zinc-blende mercury selenide was studied in r²SCAN, where its cell volume per atom equals 30 Å³ per atom. When HgSe (F-43m) is measured, the volume is 28.07 Å³/atom (diffraction). Within PET-OMat-S (machine-learned potential), Fe2Co3Ni3 in Pmmm is found to have a cell volume per atom of 11 Å³ per atom. Within PET-OMat-S (machine-learned potential), In4Al2P3As3 in Cm, No. 8 is found to have a cell volume per atom of 26 Å³ per atom. Sn2GeSeTe2 in P3m1 was studied in r²SCAN, where its cell volume per atom equals 30 Å³ per atom.